First-principles data

BLYP+D3(BJ) predicts that In3SbAs2 (Cmc21, no. 36) has a formation enthalpy of -0.16 eV per atom.
r2SCAN predicts that Mn substituting for B in GaBNP (Pmn21) (1 in 8) has a theoretical largest E_g near the Fermi energy of 0.235 eV and a theoretical electronic gap between occupied and empty levels of 0.000 eV.
BLYP predicts that Si incorporated on the Sb sublattice (Si_Sb) in famatinite Cu3SbS4 (I-42m, no. 121) (1 out of 4) has a density of electronic states g(E) within roughly 0.4 eV on either side of the Fermi level of 0.276 states/eV per atom.
PBE gives the (001) face of cubic scandium mononitride (film thickness 13.4 Å) (remark: doubtful: it includes the strain energy of another functional's geometry) a surface energy σ of 1.16 J/m2.
PBEsol gives a neutral P vacancy (V_P) (site 3 of 7) in Al4Ga4P7As (P3m1, no. 156) (48-atom host supercell, chemical potentials taken from the elemental phases) (remark: doubtful) a formation energy of 3.44 eV.
PET-MAD-S 1.6 (machine-learned potential) gives Al3GaSc2N6 (Cm, no. 8) a formation enthalpy of -1.47 eV per atom.
PBEsol predicts that Ga incorporated on the Li sublattice (Ga_Li) (next to 8 Li) in AuLi3 (Fm-3m, no. 225) (1 out of 24) (remark: doubtful) has a unit-cell edge length a of 6.188 angstrom and a mean distance between the dopant and its 8 nearest neighbours of 2.667 angstrom.
LDA predicts that a neutral interstitial H atom (H_i) in Mo3WSe2Te6 (Pmm2, no. 25) (24-atom host supercell, chemical potentials taken from the elemental phases) (remark: doubtful: it includes the strain energy of another functional's geometry) has a formation energy of 0.29 eV.
PBE gives AlSc3O6 (R3, no. 146) a volume per atom of 11.0 Å3/atom.
revPBE gives MoTiSr3O8 (R3m, no. 160) (remark: doubtful: it includes the strain energy of another functional's geometry) a formation enthalpy of -2.65 eV per atom.
r2SCAN predicts that SnCoTh (P-62m, no. 189) has a unit-cell edge length a of 7.335 angstrom, a c-axis lattice parameter of 4.055 angstrom, a calculated density of 10.80 g/cm³, an average distance from each atom to its closest neighbor of 2.834 angstrom and a mean Sn–neighbor distance (12 nearest neighbors) of 3.093 angstrom.
LDA gives tetradymite-type Bi2Se2Te a formation enthalpy of -0.25 eV per atom. Experimentally, Bi2Se2Te (R-3m) has a formation enthalpy of -128 kJ/mol.
HSE06@PBE predicts that the (11-20) face of aluminium monoxycarbide (Al2CO) (P-6m2, no. 187) (film thickness 8.6 Å) has a valence band maximum below the vacuum level of 5.73 eV.
PW91 predicts that Mn substituting for Li in LiH (Fm-3m) (1 in 27) (remark: doubtful: it includes the strain energy of another functional's geometry) has an energy of substitution of 1.78 eV.
PBEsol predicts that the (100) face of Mo2Ti2CN (I-4m2, no. 119) (film thickness 8.4 Å) has a surface energy σ of 2.18 J/m2.
LDA gives the (110) face of α-elemental tin (Fd-3m, no. 227) (H-terminated 4.6 Å slab) a theoretical bandgap energy of 1.62 eV. In the lab, bulk Sn (α (gray tin), Fd-3m) shows a band gap of 0.0 eV (zero-gap).
PBEsol predicts that the (10-11) surface of AgAl4 (R-3m) (7.5 Å film) has an average distance from each atom to its closest neighbor of 2.674 angstrom, a film thickness (nucleus to nucleus) of 6.290 angstrom and a minimum nearest-neighbour distance of 2.650 angstrom.
PBE gives a neutral interstitial H atom (H_i) in CrAuS2 (R-3m, no. 166) (cell size N_atoms = 32) (remark: doubtful) a total magnetization of the cell of 0.004 μ_B and a largest local spin magnetic moment μ_spin of 2.908 μ_B.
r2SCAN predicts that β-carborundum has a volume per atom of 10.3 Å3/atom. In the lab, it shows a volume of 10.35 Å³/atom (diffraction).
PBEsol predicts that NaSbTeSe (P2/m) has a formation enthalpy of -0.51 eV per atom.
PBEsol predicts that O substituting for C (site 2 of 3) in TiNb5C3N3 (Cm) (16.7% O) has a density of electronic states g(E) within roughly 0.4 eV on either side of the Fermi level of 0.378 states/eV per atom.
WC predicts that Fe incorporated on the Sn sublattice (Fe_Sn) in cubic perovskite barium tin oxide (25% Fe-doped) has a total magnetization of the cell of 4 μ_B and a largest local spin magnetic moment μ_spin of 3.193 μ_B.
RPBE predicts that a neutral P vacancy (V_P) (next to 3 Al and 1 In) in Al2InP3 (Imm2, no. 44) (cell size N_atoms = 30) has a theoretical largest E_g near the Fermi energy of 0.716 eV and a theoretical electronic gap between occupied and empty levels of 0.000 eV.
PBEsol gives Pb2SnSiO8 (P2, no. 3) a mean Pb–neighbor distance (6 nearest neighbors) of 2.198 angstrom.
PBE gives GaIn5P2As4 (Pm, no. 6) a formation enthalpy of -0.24 eV per atom.
PET-OMAD-S (machine-learned potential) gives GaCo2As (P21, no. 4) a volume per atom of 12.1 Å3/atom.
PBEsol gives a neutral O vacancy (V_O) (site 1 of 6) in AlGaIn2O6 (Cm, no. 8) (cell size N_atoms = 30) a maximum displacement of a host atom from its unrelaxed position of 0.225 angstrom.
PBE predicts that SnSi5Ge6 (P3m1, no. 156) has a unit-cell edge length a of 4.033 angstrom and a c-axis lattice parameter of 19.76 angstrom.
PBE predicts that a neutral Ru vacancy (next to 1 Ge, 6 Ru and 6 Si) in Ru4GeSi3 (R3) (32-atom cell, from the pure elements) (remark: doubtful: it includes the strain energy of another functional's geometry) has a formation energy of 1.20 eV.
PBE gives a neutral Nb vacancy in C15 NbCr2 (Fd-3m) (24-atom cell) (remark: doubtful) a density of electronic states g(E) within roughly 0.4 eV on either side of the Fermi level of 0.942 states/eV per atom.
rev-vdW-DF2 predicts that a neutral Si vacancy (site 3 of 3) in Ge3Si3N8 (Pm) (28-atom cell, from the pure elements) (remark: doubtful: it includes the strain energy of another functional's geometry) has a formation energy of 11.43 eV.
r2SCAN predicts that the (100) face of monoclinic cobalt monogermanide (film thickness 5.6 Å) (remark: doubtful: it includes the strain energy of another functional's geometry) has a surface energy σ of 1.88 J/m2.